Calculated properties

As measured, TiN (Fm-3m) has a density of 5.43 g/cm³ (theoretical density). Calculations on TiN (space group P6<sub>3</sub>/mmc) with DFT (PBEsol) yield a density of 5.524 g/cm^3, an avg. NN distance r<sub>NN</sub> of 2.105 Å, a cell parameter a of 2.912 Å, a c-axis lattice parameter of 5.067 Å and an avg. NN distance at the Ti site (6 neighbors) of 2.105 Å.
With PET-OMat-S (machine-learned potential), we obtain for HfZrN (space group Cmmm) (-2% uniaxial strain along [010]) a softest optical mode frequency at q = 0 (negative if unstable) of -35.16 1/cm.
Measurements on SiO2 (P3221) at ambient pressure find a highest zone-centre phonon of 1157 cm⁻¹ (1.5 K, infrared reflectivity fit). With DFT (PBEsol), we obtain for alpha-quartz SiO2 (space group P3221) (at 6 GPa) (remark: without LO-TO splitting) a maximum zone-center phonon frequency (no LO-TO splitting) of 1123 1/cm.
Calculations on delafossite ScCuO<sub>2</sub> (space group R-3m) (+2.25% shear strain between [11-20] and [1-100]) with r²SCAN+D3(BJ) yield a static dielectric constant of 12.3.
Calculations on Sb<sub>4</sub>Te<sub>2</sub>Se (space group R-3m) (on the lattice of Bi4Te2Se) with WC (remark: doubtful: the gap is so narrow that the bands may be crossed or inverted) yield a theoretical minimum vertical band gap of 0.105 eV.
With DFT (PBEsol), we obtain for Zr<sub>5</sub>Ge<sub>3</sub> (space group P6<sub>3</sub>/mcm) (+1% uniaxial strain along [0001]) a volume per atom of 19.4 A^3/atom.
Calculations on BaSrRu<sub>2</sub>O<sub>6</sub> (space group Imm2) (+2% biaxial strain in the (001) plane) with WC yield a density of states N(E) averaged over approximately E<sub>F</sub> ± 0.2 eV of 0.501 states/eV per atom, a spin polarization around the Fermi energy of -10.56 % and a highest spin magnetic moment among all atomic sites of 1.086 Bohr magnetons.
With MACE-MPA-0 (machine-learned potential), we obtain for Sr<sub>2</sub>Mg<sub>3</sub>As<sub>2</sub>O<sub>2</sub> (space group I4/mmm) a Voigt–Reuss–Hill shear modulus of 47.90 GPa, a Hill Young's modulus E<sub>H</sub> of 116.2 GPa, an elastic constant C<sub>11</sub> of 147.3 GPa, an elastic constant C<sub>12</sub> of 51.80 GPa, an elastic constant C<sub>13</sub> of 31.97 GPa and an elastic constant C<sub>33</sub> of 99.51 GPa.
With rev-vdW-DF2, we obtain for In<sub>3</sub>Al<sub>3</sub>N<sub>4</sub>Sb<sub>2</sub> (space group P3m1) an enthalpy of formation of -0.59 eV/atom.
Calculations on TiWN2 (space group P-6m2) with DFT (PBEsol) yield an enthalpy of formation of -1.24 eV/atom.
In the lab, ThFe2 (I4/mmm) shows a volume of 26.69 Å³/atom (diffraction). Calculations on ThFe<sub>2</sub> (space group Fd-3m) with MACE-MPA-0 (machine-learned potential) yield a volume per atom of 16.8 A^3/atom.
With rSCAN, we obtain for Ru<sub>5</sub>Cu<sub>2</sub>Al<sub>3</sub> (space group P2/m) a density of states N(E) averaged over approximately E<sub>F</sub> ± 0.2 eV of 0.995 states/eV per atom.
With PBE+D3(BJ), we obtain for Ti4SSe6Te (space group P3m1) (on the lattice of Hf4SSe6Te) (remark: doubtful) a density of states N(E) averaged over approximately E<sub>F</sub> ± 0.4 eV of 0.369 states/eV per atom.
With DFT (PBE), we obtain for ZnHg<sub>5</sub>S<sub>6</sub> (space group Pm) (on the lattice of CdHg5S6) an avg. NN distance r<sub>NN</sub> of 2.546 Å and an avg. NN distance at the Zn site (4 neighbors) of 2.449 Å.
With DFT (PBE), we obtain for wurtzite MgTe (+2.4% uniaxial strain along [0001]) (remark: without LO-TO splitting) a maximum zone-center phonon frequency (no LO-TO splitting) of 251 1/cm.
Calculations on Ti2NbWCo8 (space group Pmm2) (+2% biaxial strain in the (010) plane, other dimensions held) with DFT (PBEsol) yield an avg. NN distance r<sub>NN</sub> of 2.460 Å, a minimum distance from W to its nearest neighbors of 2.730 Å and a maximum first-shell bond length around tungsten of 2.891 Å.
Calculations on AuGaSeTe (space group P4mm) with DFT (r2SCAN) yield a density of 7.250 g/cm^3, an avg. NN distance r<sub>NN</sub> of 2.647 Å, a cell parameter a of 3.666 Å, a c-axis lattice parameter of 8.065 Å and an avg. NN distance at the Au site (13 neighbors) of 3.470 Å.
Calculations on ScBN2 (space group P3m1) (on the lattice of AlBN2) with DFT (LDA) yield a theoretical energy gap of 1.54 eV.
With HSE06@PBE, we obtain for Al<sub>4</sub>P<sub>2</sub>BiSb (space group Pmm2) (remark: doubtful: the step to a band edge, which was taken from another method's bands, may not hold here) a theoretical energy gap of 0.77 eV.
Calculations on Sr<sub>2</sub>ZrMnO<sub>6</sub> (space group P4/mmm) with DFT (PBEsol) yield a highest spin magnetic moment among all atomic sites of 2.686 Bohr magnetons.
Calculations on L21 TiCo<sub>2</sub>Mn with DFT (r2SCAN) (remark: doubtful) yield a magnetic moment per atom of 1.25 μB/atom.
Experiment gives unstrained ZrO2 (tetragonal, P42/nmc) a band gap of 5.8 eV. With B3LYP, we obtain for ZrO2 (space group P42/nmc) (+3% biaxial strain in the (110) plane, other dimensions held) a theoretical energy gap of 5.84 eV.
With rev-vdW-DF2, we obtain for AuBiH<sub>4</sub> (space group Cmmm) a theoretical energy gap of 0.00 eV.
Calculations on TaWMoRu (space group F-43m) with MACE-MPA-0 (machine-learned potential) yield a longitudinal wave velocity of the polycrystalline aggregate of 5.348 km s⁻¹, a shear sound speed (polycrystalline) of 2.538 km s⁻¹ and a Θ<sub>D</sub> (elastic) of 338.1 K.